r2SCAN+D3(BJ) predicts that trigonal Te [P3221] (remark: without LO-TO splitting) has a top zone-centre optical mode of 137 1/cm. Experiment gives it a highest zone-centre phonon of 141 cm⁻¹ (Raman at room temperature).

PBE+D3(BJ) predicts that W3MoS8 [P-6m2] (+1.5% biaxial strain in the (0001) plane) has a computed lowest direct bandgap of 1.331 eV. Experiment gives Mo0.25W0.75S2 (alloy, P63/mmc) a band gap of 2.27 eV (1 layer, 300 K, scanning tunnelling spectroscopy).

DFT-PBE predicts that PdNiAg$_{2}$ [Pmmm] (spins alternating (010) planes) has a volume of 15.5 Å^3/atom.

DFT-PBEsol predicts that Mo3IrCuAl3 [P3m1] has a volume of 15.4 Å^3/atom.